{"compound": "Rh1 Si2 Zn1", "space_group": "P4/nmm", "system": "uniaxially strained by +1.5% along [010]", "method": "DFT-r2SCAN", "average volume per atom [Å³ per atom]": 14.6}
{"compound": "ZrCu2Sn", "space_group": "P63/mmc", "system": "-1.2% biaxial strain in the (0001) plane", "method": "SOGGA", "average volume per atom [Å³ per atom]": 16.1}
{"compound": "Y2FeAu", "space_group": "P4/mmm", "system": "-0.75% biaxial strain in the (001) plane", "method": "DFT-r2SCAN", "remark": "doubtful", "average volume per atom [Å³ per atom]": 21.8}
{"compound": "Ag1 Fe8", "space_group": "I4/mmm", "method": "PET-OMat-S (machine-learned potential)", "average volume per atom [Å³ per atom]": 12.4}
{"compound": "Bi1 La1 Sb1 Y1", "space_group": "R3m", "method": "DFT-PBEsol", "average volume per atom [Å³ per atom]": 31.9}
{"compound": "Cu1 In1 Pd1 Zr1", "space_group": "F-43m", "method": "DFT-r2SCAN", "average volume per atom [Å³ per atom]": 17.1}
{"compound": "Sn1 Te2", "space_group": "Pa-3", "system": "initially orthorhombic Pbca", "method": "r²SCAN+rVV10", "average volume per atom [Å³ per atom]": 35.7}
{"compound": "Ag1 Sc1 Se2", "space_group": "P-421m", "method": "DFT-r2SCAN", "average volume per atom [Å³ per atom]": 22.0}
{"compound": "CoTl2", "space_group": "Fddd", "method": "DFT-r2SCAN", "average volume per atom [Å³ per atom]": 21.0}
{"compound": "WRu8", "space_group": "I4/mmm", "method": "HSE12", "average volume per atom [Å³ per atom]": 13.5}
{"compound": "Ca1 Cl3 Rb1", "space_group": "P4/mbm", "method": "PET-OMAD-S (machine-learned potential)", "average volume per atom [Å³ per atom]": 29.3}
{"compound": "Al7 Co3 Ni2 Pt2", "space_group": "P2/m", "method": "SevenNet-l3i5 (machine-learned potential)", "average volume per atom [Å³ per atom]": 12.7}
{"compound": "In2 Mg1 S4", "space_group": "P63mc", "system": "uniaxially strained by -0.5% along [1-100]", "method": "rev-vdW-DF2", "average volume per atom [Å³ per atom]": 23.8, "measured": "unstrained In2 Mg1 S4 (Fd-3m): volume 21.80 Å³/atom (diffraction)"}
{"compound": "Fe3 Mn1 Te4", "space_group": "P-42m", "method": "DFT-r2SCAN", "remark": "doubtful", "average volume per atom [Å³ per atom]": 27.3}
{"compound": "TaW3Se8", "space_group": "Pmm2", "method": "rev-vdW-DF2", "average volume per atom [Å³ per atom]": 20.9}
{"compound": "WPt5", "space_group": "P4/mmm", "system": "at 5 GPa", "method": "DFT-r2SCAN", "average volume per atom [Å³ per atom]": 15.1}
{"compound": "Ag1 In5", "space_group": "I4/mcm", "system": "pressure: 1 GPa", "method": "DFT-PBEsol", "average volume per atom [Å³ per atom]": 23.8}
{"compound": "CaCrO3", "space_group": "Pm-3m", "method": "r²SCAN+rVV10", "remark": "not the ground state", "average volume per atom [Å³ per atom]": 10.5}
{"compound": "SnSi5C6", "space_group": "R3", "system": "-2% uniaxial strain along [0001]", "method": "DFT-PBEsol", "average volume per atom [Å³ per atom]": 11.0}
{"compound": "Ga3 In1 Ni4", "space_group": "R-3m", "method": "PET-OMat-S (machine-learned potential)", "average volume per atom [Å³ per atom]": 13.3}
{"compound": "Na2Li2TaO4", "space_group": "C2/m", "method": "PET-OMat-S (machine-learned potential)", "average volume per atom [Å³ per atom]": 12.0}
{"compound": "Cl1 K2 N2", "space_group": "C2/m", "method": "DFT (LDA)", "average volume per atom [Å³ per atom]": 21.0}
{"compound": "Mg3Au4Al", "space_group": "I4/mmm", "method": "PET-MAD-S 1.6 (machine-learned potential)", "average volume per atom [Å³ per atom]": 17.1}
{"compound": "Hg3 Se5 Te1 Zn3", "space_group": "P3m1", "method": "DFT-PBEsol", "average volume per atom [Å³ per atom]": 26.6}
{"compound": "Cd3 Hg3 S1 Se5", "space_group": "P3m1", "method": "vdW-DF-cx", "average volume per atom [Å³ per atom]": 29.0}
{"compound": "Ca2 O6 Sc3", "space_group": "C2/m", "method": "r²SCAN+D3(BJ)-ATM", "average volume per atom [Å³ per atom]": 12.7}
{"compound": "Bi1 Ce1 Te1", "space_group": "P4/nmm", "method": "MACE-MPA-0 (machine-learned potential)", "average volume per atom [Å³ per atom]": 31.7}
{"compound": "Pb1 S5 Zn4", "space_group": "I-4m2", "method": "DFT-PBEsol", "average volume per atom [Å³ per atom]": 21.6}
{"compound": "Ni3 Ti4", "space_group": "P6/mmm", "method": "DFT-PBEsol", "average volume per atom [Å³ per atom]": 13.3}
{"compound": "Cr2 Ru1", "space_group": "Fd-3m", "system": "pressure: 4.5 GPa", "method": "DFT-PBEsol", "average volume per atom [Å³ per atom]": 11.7}
{"compound": "La5PSb4", "space_group": "I4/mmm", "method": "GAM", "average volume per atom [Å³ per atom]": 35.1}
{"compound": "Ni1 Sn1", "space_group": "Pm-3m", "method": "DFT-PBEsol", "average volume per atom [Å³ per atom]": 15.7, "measured": "Ni1 Sn1 (P63/mmc): volume 18.18 Å³/atom (diffraction)"}